Simulation summary

At the r2SCAN+rVV10 level, hexagonal GeNiTi in P-62m, no. 189 shows a density of states N(E) averaged over approximately EF ± 0.2 eV of 0.586 states/eV per atom.
According to DFT-PBEsol, tetragonal PtSiZn in P4/nmm, no. 129 has a density of states N(E) averaged over approximately EF ± 0.2 eV of 0.351 states/eV per atom, a direction-averaged ωp of 7.221 eV, a Drude ħω_p (ab-plane component) of 7.752 eV, a ħω_p,c of 6.023 eV, a product of resistivity and electron mean free path, averaged over directions of 9.401 10⁻¹⁶ Ω m² and an in-plane ρλ product of 8.292 10⁻¹⁶ Ω m².
According to HISS, tetragonal Co8Pd in I4/mmm, no. 139 has a density of states N(E) averaged over approximately EF ± 0.2 eV of 0.213 states/eV per atom, a spin polarization near EF of -14.33 % and a largest local magnetic moment (spin contribution) of 2.295 μB.
According to DFT (LDA), hexagonal Cu2LaSn3 in P6/mmm, no. 191 (on the lattice of LaCu2Ga3) has a density of states N(E) averaged over approximately EF ± 0.2 eV of 0.249 states/eV per atom.
According to HISS, orthorhombic CGe2SiSn4 in Amm2, no. 38 has a density of states N(E) averaged over approximately EF ± 0.2 eV of 0.069 states/eV per atom.
According to r2SCAN+SOC, hexagonal AlCu2Zr in P63/mmc, no. 194 has a density of states N(E) averaged over approximately EF ± 0.2 eV of 0.349 states/eV per atom.
At the DFT-r2SCAN level, trigonal Al2Co2Si in P-3m1, no. 164 (+2% uniaxial strain along [0001], other dimensions held) shows a density of states N(E) averaged over approximately EF ± 0.2 eV of 0.596 states/eV per atom, a strain energy per atom of 4.766 meV atom⁻¹ and a σ (uniaxial, tension positive) of 5.894 GPa.
According to DFT-HSE06, PdAuSn in F-43m has a density of states N(E) averaged over approximately EF ± 0.2 eV of 0.378 states/eV per atom and an average vF of 11.68 10⁵ m/s.
At the DFT-r2SCAN level, rock-salt HfN in Fm-3m (+1.6% uniaxial strain along [111]) shows a density of states N(E) averaged over approximately EF ± 0.2 eV of 0.298 states/eV per atom, an average vF of 10.95 10⁵ m/s, a Drude ħω_p (ab-plane component) of 9.170 eV, a ħω_p,c of 9.248 eV, a product of resistivity and electron mean free path, averaged over directions of 6.746 10⁻¹⁶ Ω m² and an in-plane ρλ product of 6.832 10⁻¹⁶ Ω m². As measured, HfN (Fm-3m) has a plasma energy of 8.09 eV (film, 295 K, Drude-Lorentz fit to published optical spectra).
At the vdW-DF-cx level, tetragonal MgPd2Pt in P4/mmm, no. 123 shows a density of states N(E) averaged over approximately EF ± 0.2 eV of 0.970 states/eV per atom and an average vF of 3.710 10⁵ m/s.
According to DFT-HSE06, orthorhombic MoSi2 in Cmcm, no. 63 has a density of states N(E) averaged over approximately EF ± 0.2 eV of 0.276 states/eV per atom.
According to LDA (VWN), tetragonal Ni2Si2Zr in I4/mmm, no. 139 (at 5 GPa) has a density of states N(E) averaged over approximately EF ± 0.2 eV of 0.583 states/eV per atom.